- Ca2ScAgTe4 (P2/m): HSE06 calculated widest band gap in the vicinity of the Fermi level 0.885 eV, calculated E_gap (HOMO-LUMO) 0.885 eV
- orthorhombic Ag₃PS₄ (Pmn2₁): M08-SO calculated widest band gap in the vicinity of the Fermi level 4.402 eV, calculated E_gap (HOMO-LUMO) 4.402 eV [lab value: band gap = 2.43 eV (powder, diffuse reflectance)]
- K3Cd3OCl8 (P1), far pair: DD-r2SCANH (remark: doubtful) calculated widest band gap in the vicinity of the Fermi level 4.580 eV
- Sn2CN2O (Pccn), Ge substituting for N, 1 in 16: HSE06 (remark: doubtful) calculated widest band gap in the vicinity of the Fermi level 0.670 eV
- tetragonal CaBe₂N₂ (I4/mcm): PBEsol calculated widest band gap in the vicinity of the Fermi level 2.423 eV, calculated E_gap (HOMO-LUMO) 2.423 eV
- monoclinic Cd₄ZnS₄Se (Cm), V_Cd[0] center (site 3 of 4), 30-atom cell: HSE06 calculated widest band gap in the vicinity of the Fermi level 1.956 eV, calculated E_gap (HOMO-LUMO) 0.000 eV
- orthorhombic K₃YB₂O₆ (Pnnm): DD-RSH-CAM calculated widest band gap in the vicinity of the Fermi level 7.349 eV, calculated E_gap (HOMO-LUMO) 7.349 eV
- tetragonal Ba₂MgGe₂O₇ (P-42₁m), Cl_O center (next to 1 Ge), 1 in 14: HSE06 calculated widest band gap in the vicinity of the Fermi level 3.224 eV, calculated E_gap (HOMO-LUMO) 1.254 eV, total spin moment per cell 1 μ_B, largest local magnetic moment (spin contribution) 0.141 μ_B